compound; space group; case; theory; remark; result; experiment
ordered KAl1.5Ga1.5; R3m; -; PBEsol; -; energy of formation 0.3 eV/atom; -
Pd5CoBr2; -; sheet; r²SCAN; -; net moment 0.6 μB/atom; -
Mg5AgAuZn5; Pm; -1.5% biaxial strain in the (010) plane, other dimensions held; PBE; doubtful: the average over energy may be far from the value at the Fermi level itself, and can even change the other way; density of states within about 0.4 eV of the Fermi level 0.323 states/eV per atom; -
fcc Ti; -; -; LDA; -; "density of states within about 0.2 eV of the Fermi level 1.575 states/eV per atom; mean Fermi velocity 3.776 10⁵ m/s; shear modulus (Hill average) 30.06 GPa; Young's modulus (Hill average) 83.47 GPa; elastic constant C11 140.8 GPa; elastic constant C12 116.3 GPa"; "Ti (P63/mmc): shear modulus 44.8 GPa (99.0% Ti); Ti (alpha, P63/mmc): Young's modulus 105 GPa (polycrystal)"
CaCsBr3; P6_3/mmc; -; r²SCAN; -; volume 38 Å³/atom; -
SnSi3; R3m; -1.5% uniaxial strain along [0001]; GFN1-xTB (tight binding); -; lowest optical phonon at the zone centre (negative if imaginary) 52.98 cm⁻¹; -
ordered Ga0.75Al0.25N; R-3m; (0001) biaxial strain, ε = -0.75%; GFN1-xTB (tight binding); -; volume 11 Å³/atom; -
NbCrN2; P-6m2; spins antiparallel between neighbouring (0001) planes; PBEsol; -; volume 9 Å³/atom; -
W2NbCN2; P-6m2; (0001) biaxial strain, ε = -2.4%; PBEsol; -; volume 10 Å³/atom; -
NbLuSr2O6; Amm2; at the lattice parameters of Sr2ScNbO6; LDA; -; "mean distance to the nearest neighbour 2.067 Å; mean distance from the Lu site to its 6 nearest neighbours 2.052 Å"; -
Nb6As5P; C2; (001) biaxial strain, ε = +2%; PET-OMAD-S (machine-learned potential); -; "energy relative to the unstrained cell 13.71 meV/atom; mean in-plane stress, positive in tension 6.281 GPa"; -
V6PN2; P312; -; PET-OMat-S (machine-learned potential); -; volume 12 Å³/atom; -
KHF2; I4/mcm; -; PBE; -; volume 14 Å³/atom; volume 13.68 Å³/atom (diffraction)
CuCsCl3; C222_1; (001) biaxial strain, ε = +1%; PBEsol; -; "longest distance from Cl to its first shell of neighbours 2.345 Å; strain normal to the (001) plane -0.425 %"; -
ordered Zr0.2Ti0.8N; I4/m; -; SCAN; -; theoretical band gap 0.0 eV; -
Fe3IrPtNi; P4mm; -; SevenNet-l3i5 (machine-learned potential); "not the ground state; without LO-TO splitting"; top optical phonon 355 cm-1; -